r2SCAN with independent particles and HSE06's gap run on CsInF2 [C2/c] finished: ion-clamped dielectric constant within the independent-particle approximation (IPA) = 3.42, Abbe number = 10.1, spread of the absorption onset energy E_onset between polarisations = 0.55 eV, optical absorption coefficient α at 589 nm = 0.00 per μm
PBEsol with the coupling to phonons run on MgRhSb [F-43m] finished: γ = 5.96 mJ/(mol K²)
r2SCAN+D4 run on NbO2I2 [P-1] finished: E_form = -1.74 eV per atom
r2SCAN run on LaPt5 [P6/mmm] finished: r2SCAN electron-phonon resistivity at 300 K in the lowest-resistivity direction = 14.43 μΩ cm
r2SCAN, for the best-conducting or the mean polarisation run on rock-salt YSe [Fm-3m] finished: lowest plasmon energy (best-conducting or mean polarization) = 2.79 eV
r2SCAN run on Li8SrPt [R-3] finished: average volume per atom = 24.1 Å³/atom
DD-RSH-CAM with spin-orbit coupling run on Ta3Ir3ZnSb2 [Imm2] finished: computed bandgap = 0.96 eV
r2SCAN run on calcium carbonate [P6_322] finished: optical dielectric constant = 2.58, frequency of the softest optical mode at the Brillouin-zone center = 101 cm⁻¹, top of the phonon spectrum at Γ with the LO–TO correction applied = 1573 cm⁻¹, average frequency of the IR-active modes = 160 cm⁻¹; vs experimental value: CaCO3 (R-3c): electronic permittivity = 2.17 (along c, infrared reflectance)
r2SCAN, of the electrons alone, at long wavelengths run on Sn2SeI2 [R-3m] finished: birefringence Δn = 0.745, refr. index = 3.229
r2SCAN+rVV10 with independent particles and HSE06's gap run on thallium bismuth sulfide [R3m], gap: HSE06, wavelength: 589, thickness: 500 finished: ion-clamped dielectric constant within the independent-particle approximation (IPA) = 11.88
r2SCAN run on Ca8Si19O40F12 [P1] finished: average volume per atom = 13.8 Å³/atom
r2SCAN+rVV10 run on In2Al2Si3O10 [Fdd2] finished: average volume per atom = 16.0 Å³/atom